| compound | space group | system | functional | remark | volume [Å³/atom] | experiment |
|---|---|---|---|---|---|---|
| CuZnO2 | P3m1 | - | SevenNet-0 (machine-learned potential) | - | 12.1 | - |
| GaInPSb | Pmm2, #25 | - | PET-OMAD-S (machine-learned potential) | - | 26.8 | - |
| Ca2As | I4/mmm | - | PBE | - | 27.7 | - |
| LiNbO2 | P63/mmc | -2% biaxial strain in the (11-20) plane | PBEsol | - | 9.1 | unstrained LiNbO2 (P63/mmc): volume 9.66 Å³/atom (diffraction) |
| Ge2ZrSnO6 | R3m, #160 | - | MACE-MPA-0 (machine-learned potential) | - | 14.7 | - |
| 1T-SnSSe | - | ordered, space group P3m1, 50% unlike pairs | LDA | - | 23.0 | - |
| GeSi2 | Cm, #8 | (001) biaxial strain, ε = +1.5% | PBEsol | - | 21.4 | - |
| Cs2Tl2BrCl5 | I4mm, #107 | [100] axis strained uniaxially by -2.4% | PBEsol | - | 34.4 | - |
| alpha-titanium | P6_3/mmc, #194 | [1-100] axis strained uniaxially by +0.5% | r2SCAN | - | 17.3 | unstrained Ti (P63/mmc): volume 17.64 Å³/atom (diffraction) |
| Sr2NiTeO6 | I4/m | - | MACE-MPA-0 (machine-learned potential) | not the ground state | 13.0 | Sr2NiTeO6 (C2/m): volume 12.33 Å³/atom (diffraction) |
| Ti2PtNiSi2 | Pmn2_1, #31 | (010) biaxial strain, ε = -0.75% | SevenNet-l3i5 (machine-learned potential) | - | 14.1 | - |
| TlGaPAs | Pmm2 | -0.75% biaxial strain in the (001) plane | MACE-MPA-0 (machine-learned potential) | - | 25.5 | - |
| YGaAl2N4 | C2/m, #12 | [100] axis strained uniaxially by +0.5% | PBEsol | - | 10.2 | - |
| MgHg2Se3 | Immm, #71 | - | PET-OMAD-S (machine-learned potential) | - | 22.1 | - |
| InB2AsSb2 | I-4m2 | - | LDA | - | 21.0 | - |
| NaPSSe | R3m, #160 | - | PBE | - | 20.5 | - |
| SnCO4 | P4/nbm, #125 | - | PBE | - | 8.8 | - |
| vacancy-ordered double perovskite Rb2HfCl6 | Fm-3m | - | PET-OMat-S (machine-learned potential) | - | 31.5 | - |
| TiNb | Pmmn, #59 | - | r2SCAN | - | 17.9 | - |
| Cd2SnMgO4 | P4mm, #99 | - | LDA+U | - | 13.7 | - |
| NiCu7 | Cmmm, #65 | P = 8 GPa | GFN1-xTB (tight binding) | - | 12.4 | - |
| yttrium orthoniobate | P-4m2, #115 | P = 8 GPa | PBEsol | - | 10.8 | YNbO4 (C2/c) at ambient pressure: volume 12.36 Å³/atom (diffraction) |
| ordered Hf0.4Ti0.6O2 | R-3m, #166 | - | SevenNet-l3i5 (machine-learned potential) | - | 10.0 | - |
| zinc-blende cadmium monosulfide | - | - | PBEsol | - | 24.8 | volume 24.81 Å³/atom (diffraction) |
| Sr2RuO2S2 | I4/mmm, #139 | (110) biaxial strain, ε = +1.5% | PBEsol | - | 17.4 | - |
| TiSn3Se8 | P2/m, #10 | - | vdW-DF2 | doubtful: it relaxed to a cell whose proportions differ from the given one's by over 8% | 28.6 | - |
| copper aluminium ditelluride | P3m1, #156 | P = 4 GPa | LDA+U | - | 25.3 | - |
| Ni2InSn | Fm-3m, #225 | (001) biaxial strain, ε = +2% | PET-OMat-S (machine-learned potential) | - | 16.0 | - |
| NaLiTaNbO6 | R3 | - | SevenNet-l3i5 (machine-learned potential) | - | 11.8 | - |
| tungsten(VI) dioxydibromide | Pmma, #51 | - | rev-vdW-DF2 | - | 25.0 | - |
| Cu4In3Sn | Pmm2 | -1% uniaxial strain along [100] | PBE | - | 18.3 | - |
| PbCdSeTe | R3m | at 1.5 GPa | PBEsol | - | 26.7 | - |